Computed values

AlGaO3 [Cm] / MACE-MPA-0 (machine-learned potential) / atomic volume: 10.3 Å³/atom
LuSi2NbO8 [I-4m2] / r²SCAN (remark: doubtful: it includes the strain energy of another functional's geometry) / E_f: -3.16 eV per atom
AgY6Mg [P-6m2] / PBE+SOC / theoretical band gap: 0.00 eV
θ-tantalum nitride, +1% biaxial strain in the (0001) plane, other dimensions held / GGA-PBE / theoretical band gap: 0.00 eV [observed: unstrained TaN (ε, hexagonal B35): band gap = 0 eV (a metal, no gap)]
BaCaZr2O6 [Amm2] / LAK / theoretical band gap: 4.03 eV
VS2 [P-3m1] / vdW-DF-cx / theoretical band gap: 0.00 eV
RuZrPb2O6 [Fm-3m], at 8 GPa / HSE / theoretical band gap: 0.00 eV
ReSTe [F-43m] / MACE-MPA-0 (machine-learned potential) / atomic volume: 21.9 Å³/atom [observed: volume = 21.11 Å³/atom (296 K, diffraction)]
1T-tungsten disulfide [P-3m1] / LDA (remark: doubtful: it includes the strain energy of another functional's geometry) / ΔE (vs. R-3m phase): 10.20 meV/atom
α-cristobalite silica / non-SCC DFTB (tight binding) / ΔE (vs. I4/mmm phase): -18.50 meV/atom
In2Mg2O5 [C2/m] / RPBE+D3 (remark: doubtful: it includes the strain energy of another functional's geometry) / E_f: -1.95 eV per atom
Ti3PbSr2O9 [P4/mmm], +1% biaxial strain in the (001) plane, other dimensions held / GGA-PBE / theoretical band gap: 1.79 eV